Simulation summary

Co4B3 (C2/c) (+3% biaxial strain in the (100) plane) was studied in GGA-PBE, where its atomic volume equals 9 Å³ per atom.

Within r²SCAN, Ta3NbC4 (No. 12) is found to have an atomic volume of 11 Å³ per atom.

Within GGA-PBE, Cs2ClBr (No. 12) (under biaxial strain of -0.8% in the (001) plane) is found to have a longest Br–neighbour distance in the first coordination sphere of 3.670 Å and a strain perpendicular to the (001) plane of 0.655 %.

Within DFT-LDA, MoIrCoNi (Pmmm) is found to have an atomic volume of 12 Å³ per atom.

Within GGA-PBE, HfNbV2O8 (No. 12) (+2.4% (100) biaxial strain, out-of-plane dimension fixed) is found to have a maximum site-projected spin moment of 1.467 μB, a ΔE vs. the undeformed cell of 18.46 meV per atom and a mean in-plane stress (negative in compression) of 10.90 GPa.

Within PBE0@PBE, NaNO2 (No. 44) (under biaxial strain of -3.6% in the (100) plane) is found to have a computed Eg^dir of 5.497 eV. As measured, unstrained NaNO2 (Imm2) has an optical gap of 3.14 eV (single crystal, 298 K, approximate, optical absorption edge).

ZrWN2 (No. 187) was studied in GGA-PBE, where its density of states N(E) averaged over approximately EF ± 0.2 eV equals 0.153 states/eV per atom and its mean carrier speed at the Fermi energy equals 2.757 10⁵ m/s.

Pb3SnRu2O9 (P4/mmm) was studied in GGA-PBEsol, where its density of states N(E) averaged over approximately EF ± 0.4 eV equals 0.386 states/eV per atom, its degree of spin polarisation around EF equals -15.31 % and its maximum site-projected spin moment equals 1.205 μB.

Within GGA-PBEsol, Li3Al2 (No. 166) is found to have a computed energy band gap of 0.0 eV.

Within r²SCAN, TaVO5 (No. 11) is found to have an atomic volume of 13 Å³ per atom. In the lab, TaVO5 (Pnma) shows a volume of 16.19 Å³/atom (diffraction).

Within PET-MAD-S 1.6 (machine-learned potential), InAlP2 (P-4m2) (+1% uniaxial strain along [001]) is found to have an atomic volume of 23 Å³ per atom.

Within GGA-PBE, Pb2SbVO6 (No. 38) is found to have a density of states N(E) averaged over approximately EF ± 0.2 eV of 0.293 states/eV per atom, a degree of spin polarisation around EF of 84.10 % and a maximum site-projected spin moment of 1.375 μB.

Within SevenNet-l3i5 (machine-learned potential), Re4Ag (No. 139) is found to have an atomic volume of 16 Å³ per atom.

Within PET-OMat-S (machine-learned potential), Sn2SSe (No. 25) is found to have a formation energy per atom of -0.4 eV/atom.

Within MACE-MPA-0 (machine-learned potential), SrAl2HfO6 (No. 123) (at 1.5 gigapascals) is found to have an atomic volume of 10 Å³ per atom.

Within optB86b-vdW, Ge2Sc2Te5 (No. 164) (+2% [1-100] uniaxial strain) is found to have a computed Eg^dir of 0.744 eV.